| compound | space group | case | functional | atomic volume [Å3/atom] | expt. |
|---|---|---|---|---|---|
| NiCoLaAs2 | I-4m2 | uniaxial strain ∥ [001]: -3% | MACE-MPA-0 (machine-learned potential) | 17.1 | - |
| AlSiCN | P3m1 | -1.2% biaxial strain in the (0001) plane | DFT-PBEsol | 10.2 | - |
| Fe5Co | P-62m | - | DFT-r2SCAN | 9.9 | - |
| MgCdTe2 | I-42d | - | DFT-PBEsol | 33.8 | - |
| rock-salt ZrC | Fm-3m | - | DFT-HSE06 | 12.9 | volume 12.98 Å³/atom (298 K, diffraction) |
| GaZn2MgCa | I-4m2 | - | DFT-PBEsol | 19.9 | - |
| GaRbPH | P3m1 | - | DFT (LDA) | 20.1 | - |
| Ni2RuGe3 | P4/mmm | - | HISS | 12.6 | - |
| RhCu | Amm2 | - | optB86b-vdW | 12.9 | - |
| ordered Ga0.75Al0.25N | R3m | uniaxial strain ∥ [11-20]: +1.6% | PET-OMat-S (machine-learned potential) | 11.6 | - |
| WNa3O3F3 | R3 | - | DFT (LDA) | 12.6 | - |
| SnCuHf | P4/nmm | - | DFT-PBEsol | 18.2 | - |
| Ta2Si | I4/mcm | - | PET-OMAD-S (machine-learned potential) | 15.8 | - |
| Ga2Tl2Se3Te | R3m | - | SCAN+rVV10 | 29.0 | - |
| Ni3Nb2 | Immm | - | DFT-PBEsol | 13.1 | - |
| GaBNAs | Pmc21 | - | HSE12 | 12.6 | - |
| Y3GaC | Pm-3m | - | HSE03 | 22.9 | - |
| Cs2SiS3 | C2/m | - | SCAN+rVV10 | 32.5 | - |
| Bi2O2Te | I4/mmm | +1.6% biaxial strain in the (110) plane | DFT-HSE06 | 20.5 | - |
| Zr2N | I41/amd | - | r2SCAN+SOC | 16.4 | - |
| ordered Ga0.2Al0.8As | I-4m2 | - | MACE-MPA-0 (machine-learned potential) | 23.4 | - |
| Pt2V | Cmcm | - | DFT-r2SCAN | 14.5 | Pt2V (Immm): volume 14.39 Å³/atom (diffraction) |
| CoPtCu2 | C2/m | - | SevenNet-0 (machine-learned potential) | 13.1 | - |
| Fe2CrCSn | P4/mmm | uniaxial strain ∥ [001]: +3% | DFT-r2SCAN | 12.7 | - |
| 1T-PtS2 | P-3m1 | under 1.5 GPa pressure | rev-vdW-DF2 | 17.4 | PtS2 (P-3m1) at ambient pressure: volume 18.26 Å³/atom (diffraction) |
| Ga3InP3Sb | P3m1 | under biaxial strain of +0.8% in the (11-20) plane | DFT (LDA) | 23.2 | - |
| Ta2TiSiC4 | P3m1 | - | DFT-PBEsol | 12.7 | - |
| PdTeSe | P21/m | - | DFT-r2SCAN | 22.7 | - |
| Ba2AuN | R-3m | - | DFT-PBEsol | 27.1 | - |
| RhRbCs2F6 | R-3 | - | DFT (LDA) | 18.1 | - |
| MgBaSbF | P4/nmm | - | PET-OMAD-S (machine-learned potential) | 25.3 | - |
| Zn3V | P63/mmc | - | AM05 | 13.3 | Zn3V (Pm-3m): volume 14.24 Å³/atom (diffraction) |